Computed values

La2Si3N4O3 (P-421m), (100) surface, 3.9 Å film / r²SCAN / E<sub>vac</sub> − E<sub>CBM</sub>: 1.49 eV
Sc<sub>2</sub>InAlO<sub>6</sub> (R3), W replacing In, 1/4 substitution / GGA-PBE / net spin magnetization integrated over the cell: 3.003 Bohr magnetons
In<sub>3</sub>Ga<sub>2</sub>As<sub>5</sub> (Cm), neutral vacancy on the In sublattice (site 2 of 3), 30 atoms/cell / r²SCAN / mean radial displacement of the defect's first coordination shell (positive outward): -0.341 Å / maximum host-atom displacement Δr<sub>max</sub>: 0.347 Å
CoAg (R-3m), (11-20) surface plane, film 9.5 angstroms in thickness / GGA-PBE / surface formation energy: 1.01 J m⁻²
Cr2F5 (C2/c) / GGA-PBEsol / largest atomic spin magnetic moment: 2.923 Bohr magnetons [expt.: ordered moment = 2.66 μB (for Cr, 2 K, neutron powder diffraction)]
SnSi<sub>2</sub> (P3m1), (11-20) surface plane, 8.3-Å-thick slab passivated with hydrogen / GGA-PBE / surface energy γ relative to the bulk crystal and gas-phase H<sub>2</sub>: 0.129 J m⁻²
TaNbN (P31m), neutral vacancy on the Ta sublattice, 27 atoms/cell / r²SCAN / density of states within about 0.4 eV of the Fermi energy: 0.360 states/eV per atom
Mg<sub>2</sub>ZnCd<sub>3</sub>O<sub>6</sub> (Cm) / SevenNet-l3i5 (machine-learned potential) / modulus of rigidity (Hill average): 30.16 GPa / aggregate Young's modulus Y (VRH): 82.60 GPa / ω<sub>max</sub>(Γ) of the simulation cell: 519.2 cm^-1 / ΔE<sub>mix</sub> vs. P31m Mg<sub>5</sub>ZnO<sub>6</sub> and P31m ZnCd<sub>5</sub>O<sub>6</sub>: 3.894 meV atom⁻¹ / Poisson's ratio (Voigt–Reuss–Hill average): 0.369 / longitudinal sound velocity v<sub>l</sub> (polycrystalline): 5.283 km/s